Computed values

Compound & Space group & System & Functional & Remark & Result & expt. \\
\hline
PdNiGe2(100) surface & Pmn21, #31 & thickness t = 7.0 Å & DFT (r2SCAN) & - & N(E) within ~0.2 eV of E_F 0.447 states/eV per atom & - \\
CrSiTe3 & R-3, #148 & nanosheet, N = 3 layers & DFT (LDA) & - & IP 5.4 eV & - \\
ordered Al0.25In0.75P & P-43m, #215 & neutral Li_i, 32-site supercell & DFT (r2SCAN) & - & largest displacement magnitude among host-lattice atoms 0.077 Å & - \\
AlOCl & Pmmn & sheet, 2 layers & optB86b-vdW & - & electron affinity (EA) 2.0 eV & - \\
WZ AlAs & - & neutral As_i, in the aluminum-rich limit, using a cell of 36 atoms & PBE+D4 & doubtful: it includes the strain energy of another functional's geometry & E_form 3.7 eV & - \\
rhombohedral WS2 & - & Mo_W, 1-in-16 replacement & PBE+D3(BJ) & - & ΔE_sub -0.2 eV & - \\
Hf2ZrSnO8 & Immm, #71 & - & DFT (PBEsol) & - & average electron effective mass 0.57 m0 & - \\
ordered Hf0.75Zr0.25NbN2 & P-6m2, #187 & neutral V_N (next to 3 Hf and 3 Nb), 32-site supercell & DFT (r2SCAN) & - & average displacement of first-nearest-neighbor atoms away from the defect site 0.004 Å; largest displacement magnitude among host-lattice atoms 0.049 Å & - \\
Ti2C & R-3m & (11-20) surface, 6.2 Å film & DFT (PBE) & - & mean NN distance 2.048 Å; height difference between the highest and lowest nuclei in the film 4.582 Å; separation of the closest pair of atoms 2.005 Å & - \\
ordered InSe0.5S0.5 & P-3m1, #164 & neutral V_Se, 32-atom cell, μ_i = μ_i(pure element) & PET-MAD-S 1.6 (machine-learned potential) & doubtful: it includes the strain energy of another functional's geometry & E_form 2.6 eV & - \\
α-quartz SiO2 & P3221 & (0001) surface, 9.1 Å film & DFT (PBE) & - & electron affinity (EA) 4.2 eV & SiO2 (phase not stated): electron affinity = 0.9 eV \\
Cd2HgSTe2 & Imm2 & - & DFT (LDA) & without LO-TO splitting & highest optical phonon frequency at Γ 245 cm^-1 & - \\
gamma TiAl(110) surface & - & thickness t = 14.0 Å & DFT (PBE) & - & mean NN distance 2.800 Å; height difference between the highest and lowest nuclei in the film 11.92 Å; separation of the closest pair of atoms 2.782 Å & - \\
ZrNbN2 & P-6m2, #187 & neutral B_i, 36-atom cell, μ_i = μ_i(pure element) & PET-MAD-S 1.6 (machine-learned potential) & - & E_form 4.1 eV & - \\
LuNiBi & I-4m2, #119 & Te_Bi, 1-in-8 doping, with -1% equibiaxial strain parallel to (001) & DFT (PBE) & - & computed energy gap between occupied and unoccupied states 0.000 eV & - \\
Fe3CoB2 & Fmm2 & (110) surface, 7.2 Å film & DFT (r2SCAN) & - & N(E) within ~0.2 eV of E_F 0.531 states/eV per atom; spin polarisation in the vicinity of the Fermi level -52.15 %; largest single-site spin moment (m_max) 2.839 Bohr magnetons & - \\
HfSeTe & P3m1 & sheet, 3 layers & optB86b-vdW & - & cleaving energy 0.4 J/m² & - \\
MgVPO6 & Cm, #8 & - & DFT (LDA) & doubtful & average electron effective mass 2.46 m0 & - \\
chalcopyrite ZnSnP2(110) surface & I-42d, #122 & thickness t = 7.9 Å & MS2 & - & IP 5.3 eV & ZnSnP2 (I-42d): ionisation energy = 5.2 eV \\
maslovite (PtBiTe) & - & neutral Te_Bi, 24-site supercell & SCAN & - & N(E) within ~0.4 eV of E_F 0.467 states/eV per atom & - \\
zinc-blende AlN(110) surface & - & thickness t = 6.2 Å & DFT (PBEsol) & - & computed electronic band gap 2.5 eV & bulk AlN (zincblende, F-43m): band gap = 5.34 eV \\
TaMoN2 & - & (10-10) film, about 7 Å thick, with As for the outermost N & PW91 & - & workfunction 4.9 eV & - \\
ordered Ga0.4Al0.6P0.4As0.6 & Imm2, #44 & - & DFT (PBE) & - & mean atomic volume 22 Å3/atom & - \\
zircon-type YVO4 & - & - & DFT (PBEsol) & - & lattice parameter a 7.108 Å; lattice parameter c 6.246 Å; ρ 4.290 g/cm³; mean NN distance 1.806 Å; separation of the closest pair of atoms 1.710 Å & a = 7.123, c = 6.292 Å (zircon type), density = 4.22 g/cm³ (298 K) \\
BN & Fmm2, #42 & neutral H_i, in the boron-rich limit, using a cell of 24 atoms & rev-vdW-DF2 & - & E_form 3.1 eV & - \\
α-PbO & P4/nmm & - & rev-vdW-DF2 & - & mean atomic volume 20 Å3/atom & volume = 19.67 Å³/atom (182 K, diffraction) \\
beta-Si3N4(0001) surface & - & thickness t = 7.3 Å & PW91 & - & computed electronic band gap 2.0 eV & bulk Si3N4 (amorphous): band gap = 5.0 eV (approximate value) \\
CuO(101) surface & P42/mmc, #131 & thickness t = 7.6 Å & BLYP & doubtful: it includes the strain energy of another functional's geometry & specific surface energy 0.3 J/m² & - \\
In2AlSb3 & P3m1 & (11-20) surface, 4.5 Å film & HSE06@PBE & - & computed electronic band gap 1.7 eV & - \\
D019 NbCo3(0001) surface & - & thickness t = 4.1 Å & DFT (PBE) & - & specific surface energy 2.6 J/m² & - \\
alpha-SnO & P4/nmm & neutral Sn interstitial, 32-atom cell & PBE+D3(BJ) & - & largest displacement magnitude among host-lattice atoms 0.803 Å & - \\
SrZn2As2 & P-3m1, #164 & Si_As, 1-in-12 replacement & DFT (PBE) & doubtful & ΔE_sub 1.5 eV & - \\